First-principles data

## rhombohedral B2AsSb (R3m)
GGA-PBEsol results
remark: without LO-TO splitting
highest zone-center phonon frequency: 679 cm⁻¹

## cubic intermetallic Rh2ZnAl (Fm-3m), +2% [001] uniaxial strain, lateral dimensions fixed
HSE results
remark: without LO-TO splitting
highest zone-center phonon frequency: 290 cm⁻¹

## orthorhombic intermetallic W2Nb (Cmmm), using the W2Mo cell parameters
LDA results
density of states within about 0.2 eV of the Fermi level: 0.432 states/eV per atom

## rhombohedral Pb3CdSe2Te2 (R-3m)
GGA-PBEsol results
mean electron effective mass: 0.15 electron masses

## Ba3Pt3Al2ZnIn3 (Cm)
GGA-PBEsol results
formation energy: -0.6 eV per atom

## SrCuBiF (P4/nmm)
PET-MAD-S 1.6 (machine-learned potential) results
bulk modulus: 52 GPa

## hexagonal intermetallic Mo2Ir (P-6m2)
LDA results
computed band gap: 0.0 eV

## Hf2InC MAX phase, under an applied pressure of 16 GPa
GGA-PBEsol results
resistivity from phonons at 300 K (in the basal plane): 7.745 μΩ cm
resistivity from phonons at 300 K (along c): 35.43 μΩ cm
electron-phonon coupling constant λ: 0.153
electrons' mean free path at 300 K: 17.52 nm
experimental value: Hf2InC (P63/mmc) at ambient pressure: resistivity 20 μΩ cm (polycrystal, 295 K)

## hexagonal barium tin telluride BaSnTe (P-6m2)
GGA-PBEsol results
density of states within about 0.2 eV of the Fermi level: 0.546 states/eV per atom
mean Fermi velocity: 5.899 10⁵ m/s
Drude plasma energy (mean over directions): 4.262 eV
Drude plasma energy (in the basal plane): 4.221 eV
Drude plasma energy (along c): 4.342 eV
resistivity times mean free path, ρλ (mean over directions): 18.53 10⁻¹⁶ Ω m²

## orthorhombic magnesium copper vanadium oxide MgCuVO4 (Cmcm)
GGA-PBEsol results
static dielectric constant: 12

## tetragonal intermetallic MoPt2Ag (P4/mmm)
EAM (force field) results
elastic constant C44: 49.27 GPa
Poisson's ratio (Hill average): 0.381
longitudinal speed of sound in a polycrystal: 3.658 km/s
transverse speed of sound in a polycrystal: 1.607 km/s
elastic Debye temperature: 215.8 K

## Rb2AgAlCl6 (Fm-3m)
GGA-PBEsol results
formation energy: -1.6 eV per atom